| compound | symmetry | case | functional | remark | result | measured |
|---|---|---|---|---|---|---|
| Al-W compound AlW | Cmmm | - | DFT-LDA | - | lowest optical phonon at the zone centre (negative if imaginary) 61.82 cm⁻¹ | - |
| tantalum niobium phosphide (TaNbP2) | Imm2 | - | PET-MAD-S 1.6+D3(BJ) (machine-learned potential) | - | volume 15.6 Å³/atom | - |
| ScAlIn2O6 | R3 | +2.4% biaxial strain in the (10-10) plane, other dimensions held | GGA-PBEsol | - | energy relative to the unstrained cell 14.49 meV/atom; mean in-plane stress, positive in tension 8.646 GPa | - |
| C2NbSi2TiZr2 | Pmm2 | +0.8% (010) biaxial strain | MACE-MPA-0 (machine-learned potential) | - | energy relative to the unstrained cell 1.317 meV/atom; mean in-plane stress, positive in tension 1.719 GPa | - |
| bunsenite (nickel monoxide) | - | +1.5% (001) biaxial strain, out-of-plane dimension fixed | rev-vdW-DF2 | not the ground state | mean distance to the nearest neighbour 2.076 Å; shortest distance from Ni to its first shell of neighbours 2.076 Å; longest distance from Ni to its first shell of neighbours 2.107 Å | - |
| GeSi | Pmma | - | r²SCAN | - | energy of formation 0.01 eV/atom | - |
| pseudobrookite-type magnesium dititanate | - | - | SCAN | - | hole mass (harmonic mean over directions) 1.072 m_e | - |
| Mn2PtNi5 | P4/mmm | - | GGA-PBEsol | - | volume 11.5 Å³/atom | - |
| WFeCo2P2 | Pmc21 | -4.5% biaxial strain in the (001) plane | GGA-PBE | doubtful | energy relative to the unstrained cell 59.54 meV/atom | - |
| Sc-Nb-Pb compound ScNbPb4 | I422 | - | GGA-PBEsol | - | volume 25.1 Å³/atom | - |
| Mg2Zn3S4Se | R3m | +4.5% biaxial strain in the (0001) plane, other dimensions held | GGA-PBEsol | - | computed band gap 1.46 eV | - |
| δ2-molybdenum mononitride | - | +3% uniaxial deformation along [1-100] | GGA-PBE | - | density of states within about 0.2 eV of the Fermi level 0.490 states/eV per atom; mean Fermi velocity 6.591 10⁵ m/s; energy relative to the unstrained cell 11.99 meV/atom; uniaxial stress, positive in tension 13.07 GPa | - |
| Ti-Co-Al compound TiCo2Al | P4/mmm | - | GGA-PBEsol | - | lowest optical phonon at the zone centre (negative if imaginary) 195.4 cm⁻¹ | - |
| Li2PdIn | F-43m | on the lattice of Li2PdAl | SCAN | - | computed band gap 0.00 eV | - |
| Ni-Pd-In compound Ni2PdIn3 | Cmmm | at a pressure of 6 GPa | r²SCAN | - | density of states within about 0.2 eV of the Fermi level 0.444 states/eV per atom | - |
| magnesium carbodiimide | R-3m | - | GGA-PBEsol | - | volume 10.9 Å³/atom | - |
| θ-aluminium oxide | - | +2% uniaxial deformation along [001] | GGA-PBEsol | - | lattice constant a 11.68 Å; lattice constant b 2.921 Å; lattice constant c 5.750 Å; density 3.570 g/cm³; mean distance to the nearest neighbour 1.795 Å; shortest distance from O to its first shell of neighbours 1.763 Å | Al2O3 (C2/m): a = 11.854, b = 2.904, c = 5.622 Å (neutron powder diffraction, on the paper's own axes); unstrained Al2O3 (θ, C2/m): density 3.6 g/cm³ (approximate value) |
| C2SiTi | R3m | -2% (0001) biaxial strain | optB88-vdW | - | computed band gap 1.23 eV | - |
| Rh-Al compound RhAl4 | I4/m | - | MACE-MPA-0 (machine-learned potential) | - | energy of formation -0.42 eV/atom | - |
| GeSi2Sn | P3m1 | at a pressure of 4 GPa | HSEsol | - | computed smallest direct gap 0.433 eV | - |
| MgZnO2 | P-4m2 | at 5 GPa | PET-OMAD-S (machine-learned potential) | - | volume 11.4 Å³/atom | - |
| LiGaGe | P63mc | -2% biaxial strain in the (0001) plane | AM05 | - | energy relative to the unstrained cell 7.064 meV/atom; mean in-plane stress, positive in tension -3.469 GPa | - |
| cubic perovskite lead titanium oxide | - | - | GGA-PBEsol | without LO-TO splitting | top optical phonon 487 cm-1 | PbTiO3 (tetragonal, P4mm): highest zone-centre phonon 794 cm⁻¹ (single crystal, A1(LO3) mode, Raman) |
| nickel | Fm-3m | - | GGA-PBEsol | - | elastic constant C12 186.3 GPa; elastic constant C44 148.9 GPa; largest spin moment on one atom 0.637 μB; Poisson's ratio (Hill average) 0.297; longitudinal speed of sound in a polycrystal 6.329 km/s; transverse speed of sound in a polycrystal 3.398 km/s | C12 147.3 GPa (single crystal, 293 K, adiabatic), C44 123.5 GPa (single crystal, 298 K), ordered moment 0.6 μB (for Ni, reduced to saturation at 0 K), Poisson's ratio 0.3 (fcc), longitudinal speed of sound 5480 m/s, or 5.48 km/s (polycrystal, unmagnetized), transverse speed of sound 3000 m/s (298 K) |